1. monoclinic AlCu (C2/m): r²SCAN density of states within about 0.2 eV of the Fermi level 0.303 states/eV per atom
2. tetragonal CsMn2P2 (I4/mmm): DFT-LDA density of states within about 0.2 eV of the Fermi level 0.653 states/eV per atom, spin polarisation near the Fermi level -66.29 %, largest spin moment on one atom 2.040 μB; vs measured: ordered moment 2.94 μB (for Mn, 3.5 K, neutron powder diffraction)
3. monoclinic W3Mo4 (C2/m), (110) slab, 4.3 Å thick film: GGA-PBEsol density of states within about 0.2 eV of the Fermi level 1.081 states/eV per atom
4. NiCu2, (010)-oriented film, ca. 7 Å thick, outermost copper exchanged for aluminum: GGA-PBEsol density of states within about 0.2 eV of the Fermi level 0.504 states/eV per atom
5. orthorhombic W2C (ditungsten carbide) (Pbcn), (001) slab, 5.2 Å thick film: GGA-PBEsol (remark: doubtful) density of states within about 0.2 eV of the Fermi level 0.390 states/eV per atom
6. monoclinic TaWS4 (Cm), isolated sheet, thickness of 2 layers: DFT-LDA density of states within about 0.2 eV of the Fermi level 0.454 states/eV per atom
7. monoclinic Au3Ag (C2/m), (010) slab, 8.6 Å thick film: GGA-PBEsol density of states within about 0.2 eV of the Fermi level 0.267 states/eV per atom
8. Mg3Au, (0001)-oriented film, ca. 13 Å thick, outermost magnesium exchanged for silver: GGA-PBE density of states within about 0.2 eV of the Fermi level 0.409 states/eV per atom